First-principles data

compound & symmetry & case & functional & remark & result & experiment \\
\hline
reactant complex of the gas-phase oxidative addition Ir(acac)(cod) + HCl → IrH(acac)(cod)Cl & - & singlet; acac: acetylacetonate, cod: 1,5-cyclooctadiene & ωB97M-V//ωB97X-D3(BJ) & not checked against measurements & enthalpy relative to the separated reactants at 298 K -32.1 kJ mol⁻¹ & - \\
Sc3As2 & Pnma & axes b < a < c & r²SCAN & - & unit cell dimension a 7.143 Å; length of lattice vector b 3.879 Å; c-axis length 14.764 Å & a = 7.142, b = 3.87, c = 14.707 Å (cell quoted from ICSD 611359, on the paper's own axes) \\
CH₃C* → CH₂C* + H* on Ni(111) & - & - & harmonic transition-state theory on RPBE//rev-vdW-DF2 & - & log10(k_f/s⁻¹) at 200 °C 1.9; log10(k_f/s⁻¹) at 300 °C 3.8; log10(k_f/s⁻¹) at 400 °C 5.1; 300 °C reverse rate constant per site at unit coverages, log10(k/s⁻¹) 7.2 & - \\
additional yttrium atom in the amorphous InGaZnO₄ matrix & - & total cell charge +3, mean over cells of the lowest-energy site & r²SCAN & this method missed its lab check; a learned potential made the glass & shortest Y–X distance (X = any atom) 2.15 Å & - \\
amorphous InGaZnO4 (cooled at 270 K/ps) & - & O atom (bonded to 1 In, 2 Ga and 1 Zn; 3.15 Å from the defect) at an O vacancy holding one H (charge +1; as H on metal; the missing O was bonded to 2 In and 2 Ga; nearest metals Ga at 1.9 Å, In at 2.2 Å, Ga at 2.6 Å, In at 2.8 Å and In at 3.5 Å) & LAK on r2SCAN geometries & such values missed their lab check; a learned potential made the glass & electric quadrupole coupling constant C_Q of the O-17 nucleus -2.42 MHz & - \\
amorphous In-Zn mixed oxide with a molar In-to-Zn ratio of 1:1 & - & O atom (neighbours Zn at 1.95 Å (which has 3 O), In at 2.06 Å (4 O), In at 2.12 Å (5 O); 2.58 Å from the defect) at interstitial H (charge -1; as H on metal; nearest metals Zn at 1.6 Å, In at 2.1 Å, In at 2.3 Å, Zn at 2.6 Å and Zn at 3.1 Å) & LAK on r2SCAN geometries & such values missed their lab check; a learned potential made the glass; usually not the lowest form at this charge; includes a lasting rearrangement of the glass & electric quadrupole coupling constant C_Q of the O-17 nucleus 4.14 MHz; quadrupole asymmetry parameter η 0.17 & - \\
beta-gallium oxide & C2/m & F_O–Mg_Ga complex, ground-state configuration in each charge state & DD-r2SCAN & not checked against measurements & defect relaxation volume in charge state +1 at E_F = E_VBM 4.7 Å³; ΔV_rel (q = +1, E_F = E_C) 11.9 Å³ & - \\
a-In–Ga–Zn–O with cation ratio In:Ga:Zn = 5:1:3 & - & In atom (neighbours O at 2.11, 2.11, 2.12, 2.14 and 2.15 Å; nearest metal Ga at 3.05 Å; 4.4 Å from the defect) at an O vacancy (charge +1; the missing O was bonded to 3 In and 1 Zn; nearest metals Zn at 1.8 Å, In at 2.1 Å, In at 2.2 Å, In at 2.8 Å and Zn at 3.0 Å) & LAK on r2SCAN geometries & a learned potential made the glass; it may ionize in a larger cell; this form is never the stable one in HSE06 & s-like net spin within the atom's PAW radius 0.007 electrons; p component of the local spin magnetization in the PAW sphere 0.004 electrons; d-projected spin population within the atomic PAW sphere 0.001 electrons & - \\
Cu at the Σ11 (113)[1-10] symmetric tilt grain boundary in fcc Rh & - & substituting on the most compressed Rh site, one solute atom per 0.84 nm² & r²SCAN & this method missed its lab check & energy of the segregated solute minus that of the solute on a substitutional site in bulk Rh -0.06 eV & - \\
gas-phase reaction [Zr(OEt)4]2 → 2 Zr(OEt)4 & - & - & a collision-limit estimate on ωB97M-V//PBE0-D3(BJ) & not checked against measurements & upper bound on log10(k∞/s⁻¹) at 200 °C 4.3; upper bound on log10(k∞/s⁻¹) at 300 °C 7.3; upper bound on log10(k∞/s⁻¹) at 400 °C 9.3 & - \\
O-vacancy defect in a-In-Ga-Zn-O of metal composition In:Ga:Zn = 10:1:1 (atomic) & - & model 1 (177 atoms/cell), Fermi level at E_C, reservoir ½O₂ & HSE & a learned potential made the glass; not checked against measurements & defect formation energy at the lowest-energy site, q = +2 1.49 eV; defect formation energy at the lowest-energy site, q = 0 2.49 eV & - \\
clean Cu(111) surface & - & reaction C5H7O2* + H2O → Hacac + OH* at a full inhibitor layer of acetylacetone (enol) (bound by Hacac → C5H7O2* + ½ H2; 2.7 per nm²), lateral cell area 1.48 nm², under 10 Pa of gas & transition-state theory on rev-vdW-DF2//r2SCAN+rVV10 & r2SCAN+rVV10 missed its lab check on layers' densities and losses; an upper limit; from a constrained structure, not a true saddle; with estimated vibrations & log10 of the reaction probability per impingement at T = 250 °C -2.8 & - \\
the gas-phase dissociative ionization e⁻ + CH2Ph → Ph⁺ + CH2 + 2 e⁻ & - & parent molecule: benzyl radical & B2GP-PLYP-D3(BJ)//ωB97X-D3(BJ) & not checked against measurements; spin-contaminated & thermodynamic threshold (T = 0 K) 13.29 eV & - \\
3C-silicon carbide & - & Se_C defect & r²SCAN & - & number of unpaired electrons in the +2 charge state 0.0; number of unpaired electrons in the +1 charge state 1; m_loc(Se), q = +1, PAW-sphere projection 0.01 μB & - \\
halite-type AlN with ytterbium replacing 33.3% of the host cations & - & unstressed, disorder represented by a single Al₃₂Yb₁₆N₄₈ quasirandom cell & r2SCAN+rVV10 & - & Bader charge of Al (average) 2.50 e; Bader charge of Yb (average) 1.93 e; Bader charge of N (average) -2.31 e & - \\
Sn-O scission by HF(aq) in Sn(OH)₃-OSn(OH)₂CH₃ (Sn-oxo resist cluster model) & - & plus 3 explicit H2O, etchant conc. 1 M, route beginning with attachment of the incoming group to the metal & ωB97M-V/C-PCM//B3LYP-D4 & this method missed its lab check; rough, as its top isn't a saddle; the metal has fewer neighbors than in many solids, so may react far more easily than its film; the metal may hold too few waters; ωB97M-V's barriers on metals are below measured ones; forms with a further bridge, which can be much lower, were left out & activation free energy at 25 °C (largest rise from the reactants or any earlier minimum) 42.2 kJ mol⁻¹; log10 of the Eyring rate constant per bond (s⁻¹) at 25 °C and 1 M etchant 5.4 & - \\
single Zn interstitial in H-free a-SiOC containing 9% C & - & mean of per-cell minimum-energy sites & PBEsol on r2SCAN geometries & not checked against measurements; the glass is a bond-switching model & ε(2+/0) − E_v 1.51 eV & - \\
Ag_Ta in Al₃Ta(110) (Al-terminated, site depth 1.3 Å) & - & Ag shifts off the site during geometry optimization & r2SCAN+rVV10 on rescaled rev-vdW-DF2 geometries & the same calculation in rev-vdW-DF2 missed its lab check on pure metals & Ag-for-Ta substitution energy vs. solid silver and tantalum 1.60 eV; segregation energy E_seg with respect to the same type of site at a depth of 4.0 Å (negative if this site is favoured) -0.42 eV & - \\
methylated amorphous SiO2 (a model of SiOCH), with 2.8 Si-CH3 and 1.4 OH per nm² & - & reaction O-H* + Ru(EtCp)2 → O-Ru(EtCp)* + EtCpH (Ru(EtCp)2 = bis(ethylcyclopentadienyl)ruthenium) at a full inhibitor layer of acetic acid (bound by AcOH + OH* → C2H3O2* + H2O; 0.7 per nm²), 1.45 nm² cell, gas at 10 Pa & transition-state theory on HSE06-D3(BJ)//r2SCAN+rVV10 & not checked against measurements; one patch of a glass that a learned potential made; the slab may have a lower form; with estimated vibrations & Arrhenius activation energy at 250 °C, relative to the adsorbed state 2.49 eV; log10(k/s⁻¹) from the adsorbed state at 250 °C -10.8; log10 of the rate constant of the reverse reaction in s⁻¹ at 250 °C 8.3; −k_B d ln k_des/d(1/T) of the gaseous product at 250 °C 1.24 eV; base-10 logarithm of the product desorption rate constant in s⁻¹ at 250 °C 7.2; log10 of the reaction probability per impingement at T = 250 °C -23.5 & - \\
isolated system of one neutral lithium atom and one neutral sulfur atom & - & zero of energy at infinitely separated atoms, lowest electronic state obtained & scalar-relativistic CCSD(T) & not checked against measurements & potential energy of interaction with the atoms 1.3 Å apart 4.036 eV; potential energy of interaction with the atoms 1.4 Å apart 1.745 eV; potential energy of interaction with the atoms 1.5 Å apart 0.149 eV; potential energy of interaction with the atoms 1.6 Å apart -0.929 eV & - \\
aqueous conversion of [Mn(NO3)(H2O)5]⁺ (octahedral, sextet, ligand bound by 1 O) to [Mn(NO3)(H2O)4]⁺ (octahedral, sextet, ligand bound by 2 O) & - & balanced by liquid water; ligand, in any protonation state: nitrate & ωB97M-V/SMD//B3LYP-D4 with no outer waters & not checked against measurements & standard Gibbs free energy change at 25 °C -1.4 kJ mol⁻¹ & - \\
the aqueous oxidation of the Si-H bond of SiH-H on an edge of a ten-atom cage cut from silicon and capped with H, as on a (100) face (a cluster model of silicon) by H2O2 & - & 3 further explicit waters, etchant at 1 mol/L, multistep oxidation & ωB97M-V/C-PCM//B3LYP-D4 & this method missed its lab check & Gibbs free energy of association of the separated reactants into the reactant complex at 25 °C 38.8 kJ mol⁻¹; ΔG_IM relative to the sum of the isolated reactants (adduct intermediate, T = 25 °C) 111.2 kJ mol⁻¹; G_rel of TS2 (H–O formation, Si–H and O–O scission, 25 °C, zero at isolated reactants) 142.9 kJ mol⁻¹; ΔG_PC relative to isolated reactants (T = 25 °C) -385.6 kJ mol⁻¹ & - \\
SiGe (space group F-43m) doped with Sb to 1.5×10²¹ cm⁻³ (6.25% substitution of Si) & - & ordered alloy supercell, periodic charge-neutral doping, pristine r2SCAN lattice constants, SOC not included & r²SCAN & the same calculation in HSE06 missed its lab check & theoretical host band gap change from the same number of free electrons alone (jellium countercharge, no dopant atoms) -0.017 eV & - \\
ZnO:I (P63mc, [I] = 2.6×10²¹ cm⁻³, 6.25% of O sites) & - & periodic neutral impurities, r2SCAN lattice of the undoped host, spin-orbit coupling neglected & LAK on r2SCAN geometries & not checked against measurements & free-electron density normalized to the dopant density (n/N_dop) 1 & - \\
orthorhombic antipolar polymorph of HfO₂ with Pbca symmetry & - & epitaxially strained to the (011) plane of the polar phase at +1% biaxial strain, in its own lowest-energy orientation & DFT-LDA & not checked against measurements & shortest pseudocubic lattice parameter 4.951 Å; intermediate pseudocubic lattice constant 5.011 Å; longest pseudocubic axis 5.234 Å & - \\
N2 adsorbed on Mo(110) precovered with 12.5 NH per nm² & - & 1.12 nm² cell & r2SCAN+rVV10//rev-vdW-DF2 & the same calculation in rev-vdW-DF2 missed its lab check on clean surfaces & adsorption energy (negative values indicate binding) -0.63 eV; adsorption energy difference from the bare surface (positive if weaker) 1.17 eV & - \\
tetragonal HfO₂:La,W (P42/nmc, 12.5% La and 6.25% W relative to all cations) & - & unstressed, disorder represented by a single Hf₂₆La₄W₂O₆₄ quasirandom cell & HSE & not checked against measurements; the tetragonal cell is distorted, and is tetragonal only on average & tr(ε_∞)/3 4.42 & - \\
iridium (Ir) & Fm3̄m & freestanding [111]-oriented nanowire, 0.92 nm in diameter,, temperature 300 K, axial current flow, 31 atoms in the 1D unit cell & PBEsol on rescaled r2SCAN geometries & not checked against measurements; a lower magnetic state may have been missed; functionals differ widely on its moments & ballistic-limit conductance (chemical potential shift Δμ = -0.2 eV) 6.07 G₀; ballistic-limit conductance (chemical potential shift Δμ = -0.1 eV) 5.85 G₀; ballistic-limit conductance (chemical potential shift Δμ = +0.1 eV) 7.49 G₀; ballistic-limit conductance (chemical potential shift Δμ = +0.2 eV) 9.93 G₀ & - \\
Cu-doped (112̄3)[11̄00] symmetric tilt GB in hcp Ru & - & X_Ru substitutional at the GB, distance to GB plane 1.7 Å, one X atom per 0.83 nm² & r²SCAN & this method missed its lab check & energy of the segregated solute minus that of the solute on a substitutional site in bulk Ru -0.44 eV & - \\
gallium nitride (GaN) & - & Si_Ga–V_Ga complex, charge -1, spin 1/2, about C1 symmetry, nucleus: Ga with 4 N at 1.94 to 1.96 Å, 4.74 Å from the atom with the most spin & PBEsol on HSE06 geometries & the isotropic part lacks core polarization & A_iso(⁶⁹Ga) 10.1 MHz; b(⁶⁹Ga) (axial hf term, A∥ = a + 2b) 2.00 MHz & - \\
P42/nmc-phase Hf₀.₅Zr₀.₅O₂ whose cation sites are 6.25% Ni and whose O sites are 3.12% vacant, the vacancies compensating the dopant & - & unstressed, disorder represented by a single Hf₁₅Zr₁₅Ni₂O₆₂ quasirandom cell & GGA-PBEsol & the same calculation in r2SCAN+rVV10 missed its lab check & energy referenced to the polar Pca21 structure 1.0 meV per formula unit & - \\
non-polar orthorhombic (Pbcn) HfO2 with La on 6.25% of the cation sites and W on 3.12% of the cation sites & - & stress-free, one quasi-random Hf29La2WO64 cell & r²SCAN & not checked against measurements & energy referenced to the polar Pca21 structure 12.8 meV per formula unit & - \\